DFT results

| Compound | Symmetry | Case | Functional | Average volume per atom [Å³/atom] | measured |
|---|---|---|---|---|---|
| HfSiC2 | R3m | -2.4% biaxial strain in the (0001) plane | DFT-PBEsol | 12.5 | - |
| rock salt BaSe | - | P = 2 GPa | rev-vdW-DF2 | 34.3 | BaSe (Fm-3m) at ambient pressure: volume = 35.94 Å³/atom (diffraction) |
| WNbCN | P3m1, trigonal | - | DFT (r2SCAN) | 10.7 | - |
| LaRbS2 | R-3m, rhombohedral | - | DFT (LDA) | 28.7 | volume = 30.54 Å³/atom (293 K, diffraction) |
| CsCl-type TlCa | Pm-3m, cubic | - | DFT-PBEsol | 27.9 | volume = 28.47 Å³/atom (diffraction) |
| ordered Cd0.5Hg0.5Se | R3m, rhombohedral | - | DFT (LDA) | 27.5 | - |
| In2Au | Fm-3m, cubic | - | DFT (r2SCAN) | 23.6 | volume = 22.91 Å³/atom (diffraction) |
| Bi2LuO4Br | P4/mmm, tetragonal | - | PET-OMAD-S (machine-learned potential) | 16.9 | volume = 16.82 Å³/atom (diffraction) |
| cubic K2CsSb | - | P = 4.5 GPa | PET-OMat-S+D3(BJ) (machine-learned potential) | 32.3 | - |
| AgRhRu2 | P3m1, trigonal | - | DFT (r2SCAN) | 14.5 | - |
| GaP | - | (001) in-plane biaxial strain of -0.5% | PET-OMAD-S+D3(BJ) (machine-learned potential) | 19.4 | unstrained GaP (F-43m): volume = 20.24 Å³/atom (diffraction) |
| AlRu2Nb3 | P4/mmm, tetragonal | - | PET-OMat-S (machine-learned potential) | 16.5 | - |
| PbCdSe2 | P-4m2, tetragonal | - | MS2 | 33.8 | - |
| CaCuO2 | P4/mmm | at 20 GPa | DFT-PBE | 10.6 | - |
| cubic SnMg2 | - | P = 1 GPa | DFT (LDA) | 24.1 | SnMg2 (Fm-3m) at ambient pressure: volume = 25.80 Å³/atom (diffraction) |
| B1 LiCl | - | P = 5 GPa | PET-OMAD-S (machine-learned potential) | 14.5 | LiCl (Fm-3m) at ambient pressure: volume = 17.00 Å³/atom (diffraction) |
| kotulskite (PdTe) | - | (0001) in-plane biaxial strain of +1.5% | DFT (r2SCAN) | 22.1 | unstrained PdTe (P63/mmc): volume = 21.17 Å³/atom (diffraction) |
| Ir2P | Fm-3m | - | DFT-PBEsol | 14.1 | volume = 14.19 Å³/atom (diffraction) |
| KS3Br | R3m | - | DFT-PBEsol | 30.1 | - |
| Al3RhRu2 | P-3m1, trigonal | - | PET-OMAD-S (machine-learned potential) | 13.1 | - |
| B1 LaS | - | - | RPBE | 26.3 | volume = 25.08 Å³/atom (diffraction) |
| AlRu2Mo | Fm-3m, cubic | - | DFT-PBEsol | 13.9 | - |
| CuAu-ordered GaP0.5As0.5 | - | - | DFT (r2SCAN) | 21.7 | - |
| rock salt InTe | - | - | DFT (r2SCAN) | 30.2 | volume = 29.22 Å³/atom (diffraction) |
| GaCa | Cmcm, orthorhombic | - | DFT-PBEsol | 24.8 | - |
| B2 ZrRu | Pm-3m | - | DFT-PBEsol | 16.9 | volume = 17.16 Å³/atom (diffraction) |
| B32 GaLi | - | - | DFT-PBEsol | 14.5 | volume = 14.67 Å³/atom (diffraction) |
| PtS | P42/mmc | at 16 GPa | PET-MAD-S 1.6 (machine-learned potential) | 16.6 | PtS (P42/mmc) at ambient pressure: volume = 18.36 Å³/atom (diffraction) |
| Al2CoRu | P4/mmm, tetragonal | - | DFT-PBE | 12.7 | - |
| Ni3C | P6322 | - | PET-OMat-S (machine-learned potential) | 9.8 | - |
| rock salt ZrN | - | under uniaxial strain of +1.5% in the [110] direction | DFT (r2SCAN) | 12.1 | unstrained ZrN (Fm-3m): volume = 11.99 Å³/atom (diffraction) |
| ordered Sc0.5Ga0.5N | P3m1, trigonal | P = 15 GPa | PET-OMat-S (machine-learned potential) | 12.1 | - |